Simulation summary

Task: estimate the DFT (r2SCAN) result for MgBeHfO$_4$ (Pnma).
Answer: cell volume per atom 10.7 Å³ per atom

Task: estimate the r2SCAN+rVV10 result for KIn(CO$_3$)(OH)$_2$ (Cmcm).
Answer: cell volume per atom 12.3 Å³ per atom

Q: What does DFT (r2SCAN) give for W$_5$Re$_2$Ge$_2$ (I4/mmm)?
A: The cell volume per atom is 15.3 Å³ per atom.

Q: What does DFT (r2SCAN) give for BeSiN2 (P-4m2)?
A: The cell volume per atom is 8.3 Å³ per atom.
Measurements on BeSiN2 (Pna21) find a volume of 8.36 Å³/atom (diffraction).

Task: estimate the DFT (r2SCAN) result for Nb$_2$CoAl$_3$ (P4$_3$32).
Answer: cell volume per atom 14.7 Å³ per atom

Task: estimate the r2SCAN+rVV10 result for Be3N2 (Ia-3).
Answer: cell volume per atom 6.7 Å³ per atom
Measurements on it find a volume of 6.75 Å³/atom (diffraction).

Task: estimate the DFT (r2SCAN) result for Sr$_6$PdTi$_5$V$_{12}$O$_{48}$ (P$\bar{1}$).
Answer: cell volume per atom 14.2 Å³ per atom

Task: estimate the DFT (r2SCAN) result for Ce$_7$Y$_2$Pt$_2$Pa$_2$O$_{24}$ (Imm2).
Answer: cell volume per atom 13.2 Å³ per atom

Q: What does r2SCAN+rVV10 give for Sr$_4$GeTe$_2$ (Cc)?
A: The cell volume per atom is 33.9 Å³ per atom.

Q: What does DFT (r2SCAN) give for ZnBe2N2 (P-3m1)?
A: The cell volume per atom is 7.7 Å³ per atom.

Q: What does DFT (r2SCAN) give for CoNiAs (Amm2)?
A: The cell volume per atom is 12.2 Å³ per atom.

Task: estimate the DFT (r2SCAN) result for Ag₂CdGeSeS₃ (Pc).
Answer: cell volume per atom 23.8 Å³ per atom

Task: estimate the DFT (r2SCAN) result for TiRhAl$_5$ (P4/mmm).
Answer: cell volume per atom 15.9 Å³ per atom

Task: estimate the DFT (r2SCAN) result for VIrGe (F$\bar{4}$3m).
Answer: cell volume per atom 16.2 Å³ per atom

Q: What does HSEsol give for Ag$_8$In$_8$AsTe$_7$S$_7$I (P1) (NSP calculation)?
A: The cell volume per atom is 28.4 Å³ per atom.

Q: What does DFT (r2SCAN) give for Lu$_2$Si$_3$O$_3$N$_4$ (P$\bar{4}$2$_1$m)?
A: The cell volume per atom is 11.5 Å³ per atom.

Q: What does DFT (r2SCAN) give for Zr$_3$Ta$_2$Ga$_3$C (P6$_3$/mcm)?
A: The cell volume per atom is 16.8 Å³ per atom.

Q: What does DFT (r2SCAN) give for Ba$_4$Al$_6$O$_{12}$(O$_2$) (R3m)?
A: The cell volume per atom is 17.2 Å³ per atom.

Q: What does DFT (r2SCAN) give for Lu2GaSi2 (P4/mbm)?
A: The cell volume per atom is 18.9 Å³ per atom.

Task: estimate the DFT (r2SCAN) result for CrB-type NbB (Cmcm).
Answer: cell volume per atom 11.4 Å³ per atom
As measured, it has a volume of 11.39 Å³/atom (diffraction).

Task: estimate the DFT (r2SCAN) result for YbNiSn (Pnma).
Answer: cell volume per atom 20.0 Å³ per atom
In the lab, YbNiSn (Pnma) shows a volume of 19.56 Å³/atom (diffraction).

Q: What does DFT (r2SCAN) give for BaCuSeF (P4/nmm)?
A: The cell volume per atom is 20.4 Å³ per atom.

Q: What does r2SCAN+U give for NiMnGe$_2$O$_6$ (R$\bar{3}$)?
A: The cell volume per atom is 10.1 Å³ per atom.

Q: What does DFT (PBEsol) give for CeSmN$_2$ (R$\bar{3}$m)?
A: The cell volume per atom is 15.6 Å³ per atom.

Task: estimate the DFT (r2SCAN) result for LaPaO4 (R-3m).
Answer: cell volume per atom 14.2 Å³ per atom

Q: What does DFT (r2SCAN) give for YIn$_7$O$_{12}$ (R3)?
A: The cell volume per atom is 13.0 Å³ per atom.

Q: What does r2SCAN+rVV10 give for La9Rh2Te7 (Immm)?
A: The cell volume per atom is 32.5 Å³ per atom.

Q: What does r2SCANh give for Cs$_2$Au (P4$_2$/mnm)?
A: The cell volume per atom is 66.6 Å³ per atom.

Task: estimate the DFT (r2SCAN) result for GdLu$_2$H$_3$O$_3$ (I$\bar{4}$m2).
Answer: cell volume per atom 11.8 Å³ per atom

Q: What does DFT (r2SCAN) give for ZnS (P6$_4$22)?
A: The cell volume per atom is 17.8 Å³ per atom.
Experimentally, ZnS (8-layer polytype, P63mc) has a volume of 19.71 Å³/atom (diffraction).

Q: What does DFT (r2SCAN) give for La2NiCu2 (Cmcm)?
A: The cell volume per atom is 22.0 Å³ per atom.

Q: What does DFT (r2SCAN) give for Hf$_5$Nb$_{13}$Sn$_8$C$_{12}$ (P2/m) (NSP calculation)?
A: The cell volume per atom is 15.2 Å³ per atom.